- La2TiCoS6 (Fm-3m): SevenNet-l3i5 (machine-learned potential) wavenumber of the lowest-lying optical phonon at the Brillouin zone centre (negative if imaginary) -145.0 cm^-1
- NaCl-type tin monophosphide: vdW-DF-C09 formation enthalpy -0.09 eV per atom
- YSc<sub>2</sub>GaN<sub>4</sub> (Cm): GLLB-SC calculated E<sub>g</sub> 2.16 eV
- SnSiO<sub>4</sub> (Cmmm): DFT-PBE formation enthalpy -1.86 eV per atom
- Li<sub>2</sub>ZrTeO<sub>6</sub> (R3), +1.6% biaxial strain in the (0001) plane, other dimensions held: LDA+SOC calculated direct band gap 3.395 eV
- HfS2, sheet, +2% uniaxial strain along a shortest lattice vector, other dimensions held: RPBE energy relative to the unstrained structure 3.095 meV per atom, in-plane uniaxial stress (+ tensile, − compressive) 1.472 N/m
- 4H-metallic silver, +6.75% shear strain between [1-100] and [0001]: PET-MAD-S 1.6 (machine-learned potential) energy relative to the unstrained structure 5.663 meV per atom, stress in shear 1.481 GPa
- Cs4Cr2S5 (Cm): DFT (LDA) net magnetization 0.55 μB/atom
- CeIr3 (R-3m): DFT-PBEsol formation enthalpy -0.55 eV per atom
- CdZnCl<sub>4</sub> (P2/m): rVV10 formation enthalpy -1.27 eV per atom
- BiSbSTe<sub>2</sub>, two-dimensional structure: PW91 (remark: doubtful) ionization energy 5.32 eV
- bismuth antimonide (R3m): DFT-PBEsol volume per atom 32.3 A^3/atom
- Zn<sub>5</sub>S<sub>3</sub>SeTe (Imm2), -1.5% biaxial strain in the (001) plane: WC energy relative to the unstrained structure 2.315 meV per atom, ⟨σ<sub>∥</sub>⟩ (tension positive) -1.207 GPa
- HfZrO4 (C2/m): HSE06@PBE calculated E<sub>g</sub> 5.47 eV
- Hf<sub>2</sub>TiSiO<sub>8</sub> (I-4m2): GW (G₀W₀@PBE) calculated E<sub>g</sub> 6.14 eV
- L21 AuAgZn<sub>2</sub>, +2.4% biaxial strain in the (001) plane: DFT-PBEsol volume per atom 15.3 A^3/atom [observed: unstrained AuAgZn2 (Fm-3m): volume = 15.60 Å³/atom (diffraction)]
- Mn<sub>2</sub>PtNi<sub>9</sub> (P4/mmm): PET-OMat-S (machine-learned potential) elastic stiffness constant C<sub>44</sub> 121.0 GPa, Poisson's ratio (Voigt–Reuss–Hill average) 0.295, longitudinal sound speed in the polycrystalline material 5.478 km/s, S-wave velocity of the polycrystalline material 2.955 km/s, Debye temperature (elastic) 434.2 K
- WTiSe2Te2 (P-6m2): LAK average DOS within approximately ±0.2 eV of the Fermi level 0.277 states/eV per atom
- HfZrS<sub>4</sub> (P-3m1), on the lattice of HfTiS4: PET-OMat-S+D3(BJ) (machine-learned potential) bulk modulus 61 GPa
- CsSe2O6 (Fd-3m): MACE-MPA-0 (machine-learned potential) wavenumber of the lowest-lying optical phonon at the Brillouin zone centre (negative if imaginary) -216.5 cm^-1
- H2CdO2 (P-3m1), -1.6% biaxial strain in the (0001) plane: PET-OMAD-S+D3(BJ) (machine-learned potential) volume per atom 9.3 A^3/atom [observed: unstrained H2CdO2 (Cm): volume = 9.85 Å³/atom (diffraction)]
- Mn2IrNi (C2/m): DFT-PBEsol ⟨d⟩ from the Ni site to its 12 NNs 2.554 Å
- CoCu (R-3m), +1.5% uniaxial strain along [11-20], other dimensions held: DFT (LDA) net magnetization 0.78 μB/atom
- NaCl-type strontium monotelluride, -3.6% biaxial strain in the (111) plane: CHGNet 0.3.0 (machine-learned potential) volume per atom 36.9 A^3/atom